Ti6Ga2O (Fm-3m)
functional: r²SCAN
lattice thermal conductivity along the a axis at 300 K from the Boltzmann transport equation with r2SCAN: 12.89 W m⁻¹ K⁻¹
κph(300 K) parallel to b from the Peierls–Boltzmann equation at the r²SCAN level: 12.89 W m⁻¹ K⁻¹
c-axis κ_lat at 300 K from first-principles Boltzmann transport (r²SCAN): 12.89 W m⁻¹ K⁻¹
cutoff MFP giving half of the total lattice thermal conductivity at 300 K by the BTE with the r2SCAN meta-GGA: 24.4 nm
isotope-pure κph at T = 300 K, averaged over directions (BTE, r2SCAN): 13.35 W m⁻¹ K⁻¹
four-phonon contribution to the total scattering rate of heat-carrying phonons at 300 K (BTE, r2SCAN): 4.7 %

Dy6ReO12 (P2_1/c)
functional: r²SCAN
remark: without scattering by spins
lattice thermal conductivity along the a axis at 300 K from the Boltzmann transport equation with r2SCAN: 3.52 W m⁻¹ K⁻¹
κph(300 K) parallel to b from the Peierls–Boltzmann equation at the r²SCAN level: 4.43 W m⁻¹ K⁻¹
c-axis κ_lat at 300 K from first-principles Boltzmann transport (r²SCAN): 3.24 W m⁻¹ K⁻¹
isotope-pure κph at T = 300 K, averaged over directions (BTE, r2SCAN): 3.68 W m⁻¹ K⁻¹
maximum directional lattice thermal conductivity at 300 K from the Boltzmann transport equation with r2SCAN: 4.43 W m⁻¹ K⁻¹

2H-WS2 (P63/mmc)
functional: r2SCAN+rVV10
lattice thermal conductivity along the a axis at 300 K from the Boltzmann transport equation with r2SCAN: 201.21 W m⁻¹ K⁻¹
κph(300 K) parallel to b from the Peierls–Boltzmann equation at the r²SCAN level: 201.21 W m⁻¹ K⁻¹
c-axis κ_lat at 300 K from first-principles Boltzmann transport (r²SCAN): 3.88 W m⁻¹ K⁻¹
cutoff MFP giving half of the total lattice thermal conductivity at 300 K by the BTE with the r2SCAN meta-GGA: 370.3 nm
isotope-pure κph at T = 300 K, averaged over directions (BTE, r2SCAN): 185.19 W m⁻¹ K⁻¹
four-phonon contribution to the total scattering rate of heat-carrying phonons at 300 K (BTE, r2SCAN): 5.0 %
measured: thermal conductivity 124 W/(m K) (in the basal plane, 295 K), thermal conductivity 2.9 W/(m K) (along c, 295 K, frequency-domain thermoreflectance)

WSeS (P-3m1)
functional: r2SCAN+D4
lattice thermal conductivity along the a axis at 300 K from the Boltzmann transport equation with r2SCAN: 81.62 W m⁻¹ K⁻¹
κph(300 K) parallel to b from the Peierls–Boltzmann equation at the r²SCAN level: 81.62 W m⁻¹ K⁻¹
c-axis κ_lat at 300 K from first-principles Boltzmann transport (r²SCAN): 1.86 W m⁻¹ K⁻¹
four-phonon contribution to the total scattering rate of heat-carrying phonons at 300 K (BTE, r2SCAN): 2.0 %
cutoff MFP giving half of the total lattice thermal conductivity at 300 K by the BTE with the r2SCAN meta-GGA: 200.2 nm
isotope-pure κph at T = 300 K, averaged over directions (BTE, r2SCAN): 59.42 W m⁻¹ K⁻¹

Cu2CdP8 (C2/c)
functional: r2SCAN+rVV10
remark: without scattering by electrons; metallic, and in good metals electrons carry most of the heat; the lattice part leaves out scattering by electrons, so may be too high
lattice thermal conductivity along the a axis at 300 K from the Boltzmann transport equation with r2SCAN: 1.25 W m⁻¹ K⁻¹
κph(300 K) parallel to b from the Peierls–Boltzmann equation at the r²SCAN level: 0.91 W m⁻¹ K⁻¹
c-axis κ_lat at 300 K from first-principles Boltzmann transport (r²SCAN): 0.99 W m⁻¹ K⁻¹
isotope-pure κph at T = 300 K, averaged over directions (BTE, r2SCAN): 1.02 W m⁻¹ K⁻¹
maximum directional lattice thermal conductivity at 300 K from the Boltzmann transport equation with r2SCAN: 1.30 W m⁻¹ K⁻¹

Na2MgSi (F-43m)
functional: r2SCAN+rVV10
lattice thermal conductivity along the a axis at 300 K from the Boltzmann transport equation with r2SCAN: 1.94 W m⁻¹ K⁻¹
κph(300 K) parallel to b from the Peierls–Boltzmann equation at the r²SCAN level: 1.94 W m⁻¹ K⁻¹
c-axis κ_lat at 300 K from first-principles Boltzmann transport (r²SCAN): 1.94 W m⁻¹ K⁻¹
cutoff MFP giving half of the total lattice thermal conductivity at 300 K by the BTE with the r2SCAN meta-GGA: 11.1 nm
isotope-pure κph at T = 300 K, averaged over directions (BTE, r2SCAN): 1.95 W m⁻¹ K⁻¹
four-phonon contribution to the total scattering rate of heat-carrying phonons at 300 K (BTE, r2SCAN): 11.4 %

CaAlSiO4F (C2/c)
functional: r²SCAN
lattice thermal conductivity along the a axis at 300 K from the Boltzmann transport equation with r2SCAN: 8.05 W m⁻¹ K⁻¹
κph(300 K) parallel to b from the Peierls–Boltzmann equation at the r²SCAN level: 7.07 W m⁻¹ K⁻¹
c-axis κ_lat at 300 K from first-principles Boltzmann transport (r²SCAN): 5.86 W m⁻¹ K⁻¹
cutoff MFP giving half of the total lattice thermal conductivity at 300 K by the BTE with the r2SCAN meta-GGA: 17.0 nm
isotope-pure κph at T = 300 K, averaged over directions (BTE, r2SCAN): 7.41 W m⁻¹ K⁻¹
four-phonon contribution to the total scattering rate of heat-carrying phonons at 300 K (BTE, r2SCAN): 8.9 %

colquiriite-type LiSrAlF6
functional: r²SCAN
lattice thermal conductivity along the a axis at 300 K from the Boltzmann transport equation with r2SCAN: 2.32 W m⁻¹ K⁻¹
κph(300 K) parallel to b from the Peierls–Boltzmann equation at the r²SCAN level: 2.32 W m⁻¹ K⁻¹
c-axis κ_lat at 300 K from first-principles Boltzmann transport (r²SCAN): 2.53 W m⁻¹ K⁻¹
cutoff MFP giving half of the total lattice thermal conductivity at 300 K by the BTE with the r2SCAN meta-GGA: 16.0 nm
isotope-pure κph at T = 300 K, averaged over directions (BTE, r2SCAN): 2.39 W m⁻¹ K⁻¹
four-phonon contribution to the total scattering rate of heat-carrying phonons at 300 K (BTE, r2SCAN): 12.0 %
measured: thermal conductivity 3.3 W/(m K) (trigonal, 300 K), thermal conductivity 3.1 W/(m K) (single crystal, along c)

Bi2OS2 (P4/nmm)
functional: r2SCAN+rVV10
lattice thermal conductivity along the a axis at 300 K from the Boltzmann transport equation with r2SCAN: 3.89 W m⁻¹ K⁻¹
κph(300 K) parallel to b from the Peierls–Boltzmann equation at the r²SCAN level: 3.89 W m⁻¹ K⁻¹
c-axis κ_lat at 300 K from first-principles Boltzmann transport (r²SCAN): 0.94 W m⁻¹ K⁻¹
cutoff MFP giving half of the total lattice thermal conductivity at 300 K by the BTE with the r2SCAN meta-GGA: 9.6 nm
isotope-pure κph at T = 300 K, averaged over directions (BTE, r2SCAN): 2.91 W m⁻¹ K⁻¹
four-phonon contribution to the total scattering rate of heat-carrying phonons at 300 K (BTE, r2SCAN): 9.6 %

ZnBe3Se4 (P-43m)
functional: r²SCAN
lattice thermal conductivity along the a axis at 300 K from the Boltzmann transport equation with r2SCAN: 28.71 W m⁻¹ K⁻¹
κph(300 K) parallel to b from the Peierls–Boltzmann equation at the r²SCAN level: 28.71 W m⁻¹ K⁻¹
c-axis κ_lat at 300 K from first-principles Boltzmann transport (r²SCAN): 28.71 W m⁻¹ K⁻¹
cutoff MFP giving half of the total lattice thermal conductivity at 300 K by the BTE with the r2SCAN meta-GGA: 166.1 nm
isotope-pure κph at T = 300 K, averaged over directions (BTE, r2SCAN): 32.96 W m⁻¹ K⁻¹
four-phonon contribution to the total scattering rate of heat-carrying phonons at 300 K (BTE, r2SCAN): 6.4 %

GdLu3O6 (Ibca)
functional: r²SCAN
remark: without scattering by spins
lattice thermal conductivity along the a axis at 300 K from the Boltzmann transport equation with r2SCAN: 11.58 W m⁻¹ K⁻¹
κph(300 K) parallel to b from the Peierls–Boltzmann equation at the r²SCAN level: 11.39 W m⁻¹ K⁻¹
c-axis κ_lat at 300 K from first-principles Boltzmann transport (r²SCAN): 12.16 W m⁻¹ K⁻¹
isotope-pure κph at T = 300 K, averaged over directions (BTE, r2SCAN): 11.73 W m⁻¹ K⁻¹
maximum directional lattice thermal conductivity at 300 K from the Boltzmann transport equation with r2SCAN: 12.16 W m⁻¹ K⁻¹

Sc2Ti2O7 (C2/m)
functional: r²SCAN
lattice thermal conductivity along the a axis at 300 K from the Boltzmann transport equation with r2SCAN: 7.58 W m⁻¹ K⁻¹
κph(300 K) parallel to b from the Peierls–Boltzmann equation at the r²SCAN level: 6.42 W m⁻¹ K⁻¹
c-axis κ_lat at 300 K from first-principles Boltzmann transport (r²SCAN): 6.62 W m⁻¹ K⁻¹
cutoff MFP giving half of the total lattice thermal conductivity at 300 K by the BTE with the r2SCAN meta-GGA: 42.9 nm
isotope-pure κph at T = 300 K, averaged over directions (BTE, r2SCAN): 6.88 W m⁻¹ K⁻¹
four-phonon contribution to the total scattering rate of heat-carrying phonons at 300 K (BTE, r2SCAN): 13.0 %